First-principles data

O3 Sn2 (C2/m)
functional: DFT-PBE
formation energy: -1.5 eV per atom

As1 Au1 Te1 (Pca21)
functional: DFT-HSE06
theoretical least direct gap: 0.92 eV

Bi1 F4 Li1 (I41/a)
functional: DFT-HSE06
volume: 13 Å³ per atom
experiment: volume 13.25 Å³/atom (diffraction)

TlAl2AsO6 (P-3)
functional: r²SCAN+rVV10
bulk modulus: 55 GPa

Ga1 Pt2 Si1 U1 (P4/nmm)
functional: DFT-r2SCAN
largest atomic moment: 2.43 μB
magnetisation: 0.00 T
size of the spin polarisation at Fermi level: 0.0 %
lead of parallel spins over the best other order: -16.5 meV per magnetic atom

ordered Hg0.4Cd0.6O (Cmcm)
functional: DFT-r2SCAN
volume: 15 Å³ per atom

P1 Ta1 V1 (Pnma)
functional: DFT-r2SCAN
magnetic moment: 0.0 μB per atom

aragonite-type PbCO3
functional: DFT-HSE06
theoretical band gap: 4.5 eV
experiment: band gap 4.4 eV

Al2 Y1 (Fd-3m)
functional: DFT-r2SCAN
formation energy: -0.6 eV per atom
experiment: formation enthalpy -160.4 kJ/mol (Calvet calorimetry)

Mn4FeCo7Si4 (P-43m)
functional: DFT-r2SCAN
theoretical band gap: 0.0 eV

As3 Cs1 F10 (Cm), compare: mixture
functional: DFT-PBEsol
volume in PBEsol: 20.45 Å³ per atom
formation energy in PBEsol: -2.247 eV per atom

Cd1 F2 Mn1 O1 (P-1)
functional: r²SCAN+U
largest atomic moment: 4.11 μB
magnetisation: 0.00 T
lead of parallel spins over the best other order: -9 meV per magnetic atom

ordered Rb0.5Li0.5FeO2 (Pma2)
functional: r²SCAN+U
magnetic moment: 0.0 μB per atom

Al1 Li1 O2 (I-42d), element: Li, temperature: 1200, vacancies: 2
functional: PET-MAD, by classical dynamics
remark: the mean slope of a curved Arrhenius plot
activation energy of Li's diffusion with 2% of its sites empty, in dynamics under a universal potential: 0.81 eV

Mn1 O3 Se1 (Ima2)
functional: r²SCAN+U
formation energy: -1.4 eV per atom
experiment: Mn1 O3 Se1 (amorphous): formation enthalpy -165.9 kcal/mol (298 K, solution calorimetry)

Ba1 C2 (P4/mmm)
functional: DFT-r2SCAN
density: 4.41 g/cm³
cohesive energy: 5.68 eV/atom
experiment: Ba1 C2 (I4/mmm): density 3.9 g/cm³ (X-ray density)